DFT results

CuRbF₆ [R-3m, rhombohedral] was studied in MGGAC (remark: doubtful), where its me* equals 4.13 m₀.
Within DFT (LDA), Ge₃Se₂S [Amm2, orthorhombic] is found to have an average DOS within approximately ±0.2 eV of the Fermi level of 0.079 states/eV per atom.
Within DFT (PBEsol), B₄P₃As [P3m1, trigonal] (+2.4% shear strain between [11-20] and [1-100]) is found to have a strain-induced change in total energy of 3.544 meV atom⁻¹ and a τ of 3.927 GPa.
MoTa₂Cd [P4/mmm, tetragonal] was studied in DFT (PBEsol), where its mean atomic volume equals 17.5 Å3/atom.
ZnCuSi₂O₆ [P3m1, trigonal] was studied in DFT (r2SCAN), where its R(589 nm) equals 15.02 %, its real part of the complex refractive index at 589 nm equals 2.196, its optical constant k at λ = 589 nm equals 0.351, its real part of the complex refractive index at 193 nm equals 1.865 and its optical constant k at λ = 193 nm equals 0.446.
Within PET-OMat-S (machine-learned potential), FeCoLiO₃ [C2, monoclinic] is found to have a mean atomic volume of 9.2 Å3/atom.
Within r2SCAN+D3(BJ), MoV₂Se₆ [P-1, triclinic] (P-1 order) is found to have an E_f of -0.70 eV per atom.
Cu₃AlPt₂TaTi [Pmm2, orthorhombic] (-2% biaxial strain in the (001) plane) was studied in DFT (r2SCAN), where its mean atomic volume equals 14.1 Å3/atom.
Within DFT (PBEsol), Mo₄Ta₃ [I4mm, tetragonal] is found to have a mean atomic volume of 16.2 Å3/atom.
Mo₅Nb₂ [I4/mmm, tetragonal] was studied in DFT (r2SCAN), where its bulk modulus K equals 244 GPa.
CuAu-type copper indium sulfide was studied in DFT (r2SCAN), where its me* equals 0.08 m₀. In the lab, CuInS2 (I-42d) shows an electron mass of 0.16 m_e.
Within rVV10, C₂₀H₂₈Se₄ [P-1, triclinic] (on the lattice of C20H28S4) (remark: doubtful: the cell isn't fully relaxed) is found to have a me* of 1.26 m₀.
InSH [Pm, monoclinic] was studied in rev-vdW-DF2, where its mean atomic volume equals 22.8 Å3/atom.
AuK₂Rb₂Br₂Cl [P2/m, monoclinic] was studied in vdW-DF3-opt2, where its me* equals 0.71 m₀.
Zn5MnPt6 [Immm] was studied in DFT (PBEsol) (remark: not the ground state), where its longitudinal sound velocity vl (polycrystalline) equals 4.456 km/s, its polycrystalline shear wave velocity equals 2.234 km/s and its ΘD (elastic) equals 309.6 K.
SnMnGe [I4mm, tetragonal] was studied in PBEsol+SOC, where its average DOS within approximately ±0.2 eV of the Fermi level equals 0.552 states/eV per atom, its maximum local spin moment equals 2.905 Bohr magnetons and its magnitude of the largest atomic orbital magnetic moment equals 0.041 Bohr magnetons.
Within HSE12s, Sr3Ca3Ge10 [C2] is found to have an average DOS within approximately ±0.4 eV of the Fermi level of 0.324 states/eV per atom.
Cu₂YLaSi₂ [P-3m1, trigonal] was studied in BEEF-vdW, where its E_f equals -0.65 eV per atom.
Sn₂TiS₆ [P-31m, trigonal] (on the lattice of HfSn2S6) was studied in DFT (LDA), where its average DOS within approximately ±0.2 eV of the Fermi level equals 0.196 states/eV per atom.
Within DFT (r2SCAN), AgRhP₂O₈ [C2/m, monoclinic] (+1% biaxial strain in the (001) plane) (remark: doubtful) is found to have a net magnetic moment μ of 0.07 μB per atom.
AlTiO₃ [Pnma, orthorhombic] was studied in SevenNet-0 (machine-learned potential), where its E_f equals -2.85 eV per atom.
Within SevenNet-l3i5 (machine-learned potential), Ga₂Sc₃N₅ [I-4m2, tetragonal] is found to have a lowest zone-center optical phonon frequency (negative if imaginary) of 98.90 cm-1.
Hg₃BeSe₃Te [Amm2, orthorhombic] was studied in DFT (r2SCAN), where its calculated band gap equals 0.00 eV.
Within SevenNet-l3i5 (machine-learned potential), CoNbGe [Pnma, orthorhombic] is found to have a mean atomic volume of 14.3 Å3/atom.